BiSbTe3 (space group P-1), neutral Bi-on-Sb antisite, 30-atom cell, from the pure elements; PBEsol+D3(BJ) (remark: doubtful: it includes the strain energy of another functional's geometry); energy of formation -0.3 eV
Zn3Cd2HgS6 (space group Pm, no. 6); Stillinger-Weber (force field); G_Hill 29.53 GPa; VRH-averaged elastic modulus E 78.35 GPa; highest Gamma-point phonon wavenumber of the calculated cell 447.7 cm-1; energy of mixing ΔE_mix (reference states: Cd5HgS6 and Zn5HgS6, both in space group Pm) 11.39 meV atom⁻¹; Poisson's ratio (Hill) 0.326; longitudinal sound velocity vl (polycrystalline) 4.754 km s⁻¹
MgRuN2 (space group R3m, no. 160), (11-20) face, 4.9 Å thin film; r2SCAN+rVV10; E_vac − EF 4.1 eV
RbKCl2 (space group P4/mmm); HSE06@PBE; calculated E_gap 6.2 eV
SnSeS (space group P1, no. 1); HSE06@PBE; calculated E_gap 1.4 eV; vs experimental value: SnSeS (alloy, P-3m1): band gap 1.59 eV (nanostructure, diffuse reflectance)
ordered Mg0.5Zn0.5Cl2 (space group P-4m2, no. 115), selenium on the chlorine site (next to 2 Zn), 3.12% Se-doped; rev-vdW-DF2; net μ_spin per cell 1.002 μ_B; largest on-site spin moment 0.510 μ_B
RbAuI2Br (space group P-1, no. 2); MS2; harmonic average of the effective mass of holes over crystal directions 0.163 mₑ
C54 TiGe2, tantalum on the titanium site, 12.5% Ta-doped; PBEsol; DOS near EF (about ±0.4 eV) 0.347 states/eV per atom
ordered Sn0.25Si0.25Ge0.5 (space group Pmn2_1, no. 31), indium on the tin site, site fraction 1/8; PBE+D3(BJ); DOS near EF (about ±0.4 eV) 0.096 states/eV per atom
TaMoS2Se2 (space group P-6m2, no. 187), neutral vacancy on the tantalum sublattice, (0001) biaxial strain ε = -3% (indexed on the ordered crystal's axes), 24 atoms per cell, elemental reference states; LDA (remark: doubtful: it includes the strain energy of another functional's geometry); energy of formation 2.9 eV
B3 ZnO, (110) face, 9.7 Å thin film; PBE0@PBE; valence band maximum below the vacuum level 7.8 eV; vs experimental value: ZnO (P63mc): ionisation energy 7.92 eV
MoGeSi (space group I4mm), (110) surface, 9.2 Å film; vdW-DF-C09; DOS near EF (about ±0.2 eV) 0.538 states/eV per atom
Ga4AlP5 (space group R3m), (11-20) surface, 5.7 Å film; PET-OMat-S (machine-learned potential); specific surface energy 0.8 J m-2
ordered Na0.5Li0.5Cl (space group P4/mmm, no. 123); PBEsol (remark: doubtful); harmonic average of the effective mass of holes over crystal directions 1.173 mₑ
C40 TaGe2, (0001) face, 6.7 Å thin film; PBEsol; average nearest-neighbor distance 2.643 Å; film thickness t from the outermost nuclear positions 4.809 Å; shortest interatomic distance d_min 2.561 Å
ordered K0.8Na0.2Cl (space group C2/m, no. 12), (100) face, 6.4 Å thin film; PBE; specific surface energy 0.4 J m-2